| Formula | Space group | System | Functional | Remark | Result | experimental value |
|---|---|---|---|---|---|---|
| GeTiO4 | P63mc | - | HSEsol | - | computed lowest direct bandgap 6.076 eV | - |
| GeMoS₂Se₂ | Cm | in the unit cell of SnMoS₂Se₂ | DFT-LDA | - | computed electronic band gap 0.0 eV | - |
| NiCoRu₂Si₈ | Cm | - | PET-OMat-S (machine-learned potential) | - | ΔH_f -0.4 eV per atom | - |
| VTaO₅ | Pm | - | MACE-MPA-0 (machine-learned potential) | - | mean atomic volume 13 Å3/atom | VTaO5 (Pnma): volume 16.19 Å³/atom (diffraction) |
| Ta2Br | C2/m | - | GGA-PBEsol | - | ΔH_f 0.1 eV per atom | - |
| Sc2InN3 | P-3m1 | - | DFT-LDA | - | conduction-band effective mass 0.51 m0 | - |
| SnBaO₂Te | P4/mmm | - | MACE-MPA-0 (machine-learned potential) | - | wavenumber of the lowest-lying optical phonon at the Brillouin zone centre (negative if imaginary) -111.7 1/cm | - |
| CaBa3O8 | R-3 | - | r²SCAN | - | computed lowest direct bandgap 3.105 eV | - |
| ordered Hf₀.₅Ti₀.₅O₂ | P4/mmm | - | SevenNet-0 (machine-learned potential) | - | mean atomic volume 10 Å3/atom | - |
| Al₂GeSiO₇ | Cm | - | r²SCAN+D3(BJ)-ATM | - | computed electronic band gap 4.6 eV | - |
| TiS2 | - | sheet, on the lattice of TiSe2 | GGA-PBEsol | - | ionization potential 5.9 eV | - |
| Al₃Cu₂Rh | Fmm2 | - | GGA-PBE | doubtful: it includes the strain energy of another functional's geometry | ΔH_f -0.3 eV per atom | - |
| TiHfY₂O₇ | Cm | - | GGA-PBEsol | - | ΔH_f -3.5 eV per atom | - |
| Ga₃AsP₂O₁₂ | C2 | +0.8% (001) biaxial strain | r²SCAN | - | conduction-band effective mass 0.58 m0 | - |
| HfSeO | - | sheet, +0.5% biaxial strain in its plane | HSE06@PBE | doubtful | EA 1.9 eV | - |
| gallium mononitride | - | - | HSE06@PBE | - | computed electronic band gap 3.2 eV | band gap 3.4 eV (wurtzite, optical) |
| Cr₃WO₁₂ | Pm | - | PBE0 | - | computed electronic band gap 2.9 eV | - |
| In₃O₄Br | P4/mmm | - | GGA-PBEsol | - | ΔH_f -1.3 eV per atom | - |
| Na4SrSe2F2 | P4/mmm | on the lattice of Na4SrTe2F2 | HSE06@PBE | - | computed electronic band gap 2.3 eV | - |
| zirconium oxide sulfide | P4̄m2 | under 5 GPa | PBE0@PBE | - | computed lowest direct bandgap 3.670 eV | - |
| RbYF4 | R-3m | - | GGA-PBE | doubtful: it includes the strain energy of another functional's geometry | ΔH_f -3.7 eV per atom | - |
| Cu₇InO₄ | C2/m | - | GGA-PBE | - | ΔH_f -0.4 eV per atom | - |
| Sb₃InO₄Te₂ | Amm2 | under 8 GPa | GGA-PBEsol | - | cell parameter a 5.253 angstrom; b-axis lattice constant 5.275 angstrom; lattice parameter c 11.88 angstrom; calculated density 8.064 g/cm^3; mean NN distance 2.366 angstrom; mean distance between the Te site and its first-shell neighbors 3.362 angstrom | - |
| PtMn₃N | P4̄m2 | -3.6% (001) biaxial strain | DFT-LDA | - | DOS near E_F (about ±0.4 eV) 0.999 states/eV per atom; largest local spin magnetic moment μ_spin 2.206 Bohr magnetons | - |
| In₄As₃N | P4̄3m | - | GGA-PBE | - | ΔH_f 0.0 eV per atom | - |
| rock-salt barium monosulfide | - | - | AM05 | without LO-TO splitting | highest-frequency Γ mode without LO–TO splitting 144 1/cm | highest zone-centre phonon 150 cm⁻¹ (infrared reflection TO mode) |
| OsNbNa₂O₆ | R3̄ | - | GGA-PBEsol | - | DOS near E_F (about ±0.2 eV) 0.411 states/eV per atom | - |
| beta-trisilicon tetranitride | - | initialized in the P63 phase | SevenNet-0 (machine-learned potential) | - | mean atomic volume 11 Å3/atom | volume 10.40 Å³/atom (295 K, diffraction) |
| molybdenum(IV) selenide | - | ultrathin sheet | GGA-PBE | - | ionization potential 5.3 eV | - |
| W2Mo | P-3m1 | -1.5% biaxial strain in the (0001) plane | PET-MAD-S 1.6 (machine-learned potential) | - | E_strain 8.836 meV/atom; mean biaxial stress (tension positive) -6.026 GPa | - |
| ZnPtSr | Ima2 | -0.8% (001) biaxial strain | DFT-LDA | - | DOS near E_F (about ±0.2 eV) 0.431 states/eV per atom | - |
| IrRu₅ | P6̄m2 | - | GGA-PBE | - | DOS near E_F (about ±0.2 eV) 0.815 states/eV per atom | - |